DFT results

Experiment gives NdMg3 (Fm-3m) a volume of 25.23 Å³/atom (diffraction). PBE gives β1-NdMg3 a volume of 26 Å³ per atom. When Ca3Rh8B6 (Fmmm) is measured, the volume is 13.37 Å³/atom (diffraction). PBE predicts that Ca3Rh8B6 (space group Fmmm) has a volume of 14 Å³ per atom. When As1 Li1 Se2 (Cc) is measured, the volume is 21.74 Å³/atom (100 K, diffraction). rev-vdW-DF2 predicts that As1 Li1 Se2 (space group Cc) has a volume of 22 Å³ per atom. r²SCAN+rVV10 gives Br6 Ga2 I1 Li1 (space group P21) a volume of 34 Å³ per atom. Experimentally, Cl3 Ti1 (R-3) has a volume of 24.04 Å³/atom (diffraction). PBE predicts that Cl3 Ti1 (space group Pnma) has a volume of 28 Å³ per atom. r²SCAN predicts that Ag1 S2 Y1 (space group R3m) has a volume of 24 Å³ per atom. r²SCAN+U+rVV10 gives brannerite-type CuV2O6 (space group C2/m) a volume of 11 Å³ per atom. r²SCAN gives YPd3B (space group Pm-3m) a volume of 16 Å³ per atom. r²SCAN predicts that Cu1 F1 Sr1 Te1 (space group P4/nmm) has a volume of 21 Å³ per atom. PBE predicts that ZrVGe (space group P4/nmm) has a volume of 17 Å³ per atom. Measurements on Er1 Ge1 Ti1 (P4/nmm) find a volume of 20.22 Å³/atom (diffraction). PBE predicts that Er1 Ge1 Ti1 (space group P4/nmm) has a volume of 21 Å³ per atom. PBE gives Ni2GaAlSn (space group P3m1) a volume of 15 Å³ per atom. PBE predicts that Ga5 V11 (space group I422) has a volume of 14 Å³ per atom. r²SCAN predicts that Bi2 Ga1 O6 (space group P42/mnm) has a volume of 13 Å³ per atom. r²SCAN gives ordered Hf0.5Zr0.5O (space group P-6) a volume of 13 Å³ per atom. r²SCAN+U predicts that Cr1 F6 K2 Sn1 (space group I4/mmm) has a volume of 17 Å³ per atom. In experiments on S3 Ta1 Tl1 (Pnma), the volume is 22.97 Å³/atom (diffraction). r²SCAN+rVV10 gives S3 Ta1 Tl1 (space group R-3) a volume of 26 Å³ per atom. r²SCAN predicts that Hg2 Li1 O2 (space group C2/m) has a volume of 17 Å³ per atom. r²SCAN gives Br3 Cs1 Yb1 (space group Pm-3m) a volume of 37 Å³ per atom. r²SCAN gives As4 Ba2 Co1 Mn3 (space group C2/c) a volume of 23 Å³ per atom. PBE gives GdNbN2S (space group P3m1) a volume of 15 Å³ per atom. r²SCAN+D4 predicts that Cl1 N1 O4 W2 (space group Pm) has a volume of 16 Å³ per atom. r²SCAN gives Cr3 Mg2 S8 Y1 (space group R-3m) a volume of 20 Å³ per atom. Experimentally, B3 Na1 O5 (P21/c) has a volume of 11.12 Å³/atom (diffraction). r²SCAN+rVV10 gives B3 Na1 O5 (space group P21) (no spin) a volume of 9 Å³ per atom. r²SCAN+rVV10 predicts that As2 Sr1 Th1 (space group R-3m) has a volume of 29 Å³ per atom. HSE06 gives CsLi4F5 (space group F-43m) a volume of 14 Å³ per atom. HSE06 predicts that As1 K2 (space group Immm) has a volume of 37 Å³ per atom. r²SCAN+U+rVV10 predicts that WMoBr4Cl2 (space group C2/m) has a volume of 28 Å³ per atom. r²SCAN+rVV10 predicts that Na2FeCuAs2 (space group Ibam) has a volume of 18 Å³ per atom. r²SCAN gives Cu2 Li1 Na3 S3 (space group P4/nmm) a volume of 17 Å³ per atom. r²SCAN+D4 predicts that Se1 Te1 W1 (space group R3m) has a volume of 23 Å³ per atom. Experiment gives TaRh3 (Pm-3m) a volume of 14.38 Å³/atom (diffraction). r²SCAN predicts that L12 TaRh3 (space group Pm-3m) has a volume of 14 Å³ per atom.